First-principles data

Compound; Symmetry; Case; Theory; Remark; Result; experiment
wurtzite AlN; P63mc; +1.12% shear strain between [11-20] and [1-100]; HSE06; -; "nearest-neighbor distance averaged over all atoms 1.884 Å; minimum first-shell distance around N 1.884 Å; largest N–ligand distance in the first coordination shell 1.898 Å"; -
Cs1 Li2 Rb1 Te2; #99; -; r2SCAN; -; ΔEf -1.25 eV per atom; -
9R-barium metasilicate; -; (0001) in-plane biaxial strain of +1.5%; HSE03; -; computed electronic band gap 4.70 eV; -
Hf10PdPt; C2/m; on the lattice of Ti10PdPt; HSE06; -; average DOS within approximately ±0.4 eV of the Fermi level 0.606 states/eV per atom; -
Hf2SnSe6; C2/m; +1.8% shear strain between [010] and [100]; B3PW91; -; computed electronic band gap 1.30 eV; -
Cd1 Hg3 S7 Zn3; #160; -; PBEsol; doubtful: the gap is so narrow that the bands may be inverted; average electron effective mass 0.05 mₑ; -
cassiterite (stannic oxide); -; (100) in-plane biaxial strain of -0.75%; LDA; -; cell volume per atom 12.1 Å³/atom; unstrained SnO2 (P42/mnm): volume = 11.92 Å³/atom (diffraction)
Co1 Fe3 S6; #148; -; PBEsol+SOC; -; "average DOS within approximately ±0.2 eV of the Fermi level 0.960 states/eV per atom; maximum local spin moment 0.799 μ_B; magnitude of the largest atomic orbital magnetic moment 0.080 μ_B"; -
As1 Co1 Pd1; #129; -; PBEsol; doubtful: two programs disagree under PBEsol; RI at 589 nm 3.207; -
In2 O1 Sr6; #225; uniaxial [111] strain of -0.5%; HSE12s; -; computed electronic band gap 0.00 eV; -
Ni2Te; Cmcm; -; HSE03; -; average DOS within approximately ±0.2 eV of the Fermi level 0.635 states/eV per atom; -
Ga2 In1 N5 Sc2; #2; -; PBEsol; -; cell volume per atom 10.9 Å³/atom; -